* Ag₅Pd₄ [#71], using the Pd₄Cu₅ cell parameters: HSEsol near-Fermi-level density of states (DOS, window half-width ≈ 0.2 eV) 0.204 states/eV per atom
* SrIr3In2 [P6/mmm]: LDA near-Fermi-level density of states (DOS, window half-width ≈ 0.2 eV) 0.652 states/eV per atom
* AuInNi₄ [#12], pressure: 5 GPa: PBEsol near-Fermi-level density of states (DOS, window half-width ≈ 0.2 eV) 1.168 states/eV per atom
* La3ZnO [Pm-3m]: PBEsol near-Fermi-level density of states (DOS, window half-width ≈ 0.2 eV) 0.697 states/eV per atom
* Hf2TaTe6 [C2/m]: AM05 near-Fermi-level density of states (DOS, window half-width ≈ 0.2 eV) 0.445 states/eV per atom
* HfLi4Zn [F-43m]: OFR2 near-Fermi-level density of states (DOS, window half-width ≈ 0.2 eV) 0.357 states/eV per atom
* CuRh₈ [#139], pressure: 8 GPa: LDA near-Fermi-level density of states (DOS, window half-width ≈ 0.2 eV) 1.623 states/eV per atom
* Ti2TaCu6 [P6/mmm], at 4.5 GPa: LDA (VWN) near-Fermi-level density of states (DOS, window half-width ≈ 0.2 eV) 0.494 states/eV per atom
* MnRh₄Zr₅ [#123], using the Ti₅MnRh₄ cell parameters: r2SCAN near-Fermi-level density of states (DOS, window half-width ≈ 0.2 eV) 0.657 states/eV per atom
* cubic NbO₃Sr: PBEsol near-Fermi-level density of states (DOS, window half-width ≈ 0.2 eV) 0.235 states/eV per atom
* Al₂Rh [#225]: r2SCAN near-Fermi-level density of states (DOS, window half-width ≈ 0.2 eV) 0.453 states/eV per atom, Fermi velocity averaged over the Fermi surface 8.431 10⁵ m/s, Voigt–Reuss–Hill shear modulus 40.54 GPa, aggregate Young's modulus Y (VRH) 110.6 GPa, C11 185.9 GPa, C12 110.6 GPa
* Hf₂Ta₃W₃ [#71]: r2SCAN+SOC near-Fermi-level density of states (DOS, window half-width ≈ 0.2 eV) 0.959 states/eV per atom
* Cr₃Mn₂Mo₂Ru [#47], pressure: 3 GPa: BEEF-vdW (remark: doubtful) near-Fermi-level density of states (DOS, window half-width ≈ 0.2 eV) 0.998 states/eV per atom, spin polarization P close to the Fermi level 51.57 %, maximum site-projected spin moment 2.866 μB
* titanium tritelluride [#123], +1% (110) biaxial strain: SCAN+rVV10 near-Fermi-level density of states (DOS, window half-width ≈ 0.2 eV) 0.469 states/eV per atom, Fermi velocity averaged over the Fermi surface 8.206 10⁵ m/s, spin polarization P close to the Fermi level 44.82 %, maximum site-projected spin moment 1.652 μB, total energy per atom referenced to zero strain 2.823 meV/atom, mean in-plane stress (negative in compression) 1.607 GPa
* Co₃Mn₂NiRu₂ [#115]: PBEsol near-Fermi-level density of states (DOS, window half-width ≈ 0.2 eV) 1.201 states/eV per atom, spin polarization P close to the Fermi level 37.02 %, maximum site-projected spin moment 2.100 μB, magnetocrystalline anisotropy energy (positive for an easy axis) 0.109 meV/atom, magneto-crystalline anisotropy energy (MAE) per volume (positive values favour an easy axis) 1.564 MJ/m³, orbital moment m_orb of the most strongly magnetic element 0.025 μB
* lead ferrotantalate [#123]: r2SCAN+SOC (remark: not the ground state) near-Fermi-level density of states (DOS, window half-width ≈ 0.2 eV) 0.110 states/eV per atom, maximum site-projected spin moment 4.077 μB, maximum absolute local orbital moment 0.027 μB; vs measured: Pb2FeTaO6 (alloy, R3m): ordered moment = 3.08 μB (for Fe, 10 K, neutron powder diffraction)
* yttrium(II) oxide [#225]: r2SCAN near-Fermi-level density of states (DOS, window half-width ≈ 0.2 eV) 0.396 states/eV per atom, Fermi velocity averaged over the Fermi surface 8.633 10⁵ m/s, Voigt–Reuss–Hill shear modulus 88.94 GPa, aggregate Young's modulus Y (VRH) 224.1 GPa, C11 339.9 GPa, C12 63.48 GPa
* Al3PAs2 [Immm]: HSE06 near-Fermi-level density of states (DOS, window half-width ≈ 0.2 eV) 0.269 states/eV per atom
* Ag₂FeLa₄ [#12], pressure: 6 GPa: PBEsol near-Fermi-level density of states (DOS, window half-width ≈ 0.2 eV) 0.925 states/eV per atom
* Cd2Cu2PAs [P-6m2]: PBEsol near-Fermi-level density of states (DOS, window half-width ≈ 0.2 eV) 0.263 states/eV per atom
* InTi [#123]: r2SCAN near-Fermi-level density of states (DOS, window half-width ≈ 0.2 eV) 1.156 states/eV per atom, Fermi velocity averaged over the Fermi surface 2.825 10⁵ m/s
* NbRe₂S₄Se₂ [#156]: r2SCAN+D3(BJ) near-Fermi-level density of states (DOS, window half-width ≈ 0.2 eV) 0.688 states/eV per atom
* CuRuW₂ [#123]: LDA near-Fermi-level density of states (DOS, window half-width ≈ 0.2 eV) 0.595 states/eV per atom, Fermi velocity averaged over the Fermi surface 4.811 10⁵ m/s
* AuGe4GaSb4 [P2], at 3 GPa: r2SCAN (remark: doubtful: this method may have relaxed the cell to another structure than the given one) near-Fermi-level density of states (DOS, window half-width ≈ 0.2 eV) 0.346 states/eV per atom
* Hf3NbC2Si2 [P3m1], +3% uniaxial strain along [1-100]: PBEsol near-Fermi-level density of states (DOS, window half-width ≈ 0.2 eV) 0.428 states/eV per atom, total energy per atom referenced to zero strain 6.581 meV/atom, uniaxial stress σ (positive in tension) 5.409 GPa
* TiNi2Si6 [P-3m1]: OFR2 near-Fermi-level density of states (DOS, window half-width ≈ 0.2 eV) 0.390 states/eV per atom
* L12 CrPt₃: rSCAN near-Fermi-level density of states (DOS, window half-width ≈ 0.2 eV) 1.260 states/eV per atom, Fermi velocity averaged over the Fermi surface 3.042 10⁵ m/s, spin polarization P close to the Fermi level 50.29 %, maximum site-projected spin moment 2.976 μB; vs measured: ordered moment = 2.22 μB (for Cr, 300 K, ordered alloy)
* PtSe₆TiV [#156]: rev-vdW-DF2 near-Fermi-level density of states (DOS, window half-width ≈ 0.2 eV) 0.415 states/eV per atom, spin polarization P close to the Fermi level 46.77 %, maximum site-projected spin moment 1.260 μB
* CoPtNi2Si4 [Pm]: r2SCAN+rVV10 near-Fermi-level density of states (DOS, window half-width ≈ 0.2 eV) 0.258 states/eV per atom
* NiLi8 [I4/mmm]: SG4 near-Fermi-level density of states (DOS, window half-width ≈ 0.2 eV) 0.444 states/eV per atom
* NiAs-type IrSn [P63/mmc], -1.5% biaxial strain in the (11-20) plane: HSE06 near-Fermi-level density of states (DOS, window half-width ≈ 0.2 eV) 0.286 states/eV per atom, Fermi velocity averaged over the Fermi surface 10.32 10⁵ m/s, total energy per atom referenced to zero strain 6.179 meV/atom, mean in-plane stress (negative in compression) -3.287 GPa
* Al₃Cu₂Pd [#123], -1.6% (001) biaxial strain: PBEsol near-Fermi-level density of states (DOS, window half-width ≈ 0.2 eV) 0.219 states/eV per atom, mean in-plane stress (negative in compression) -0.469 GPa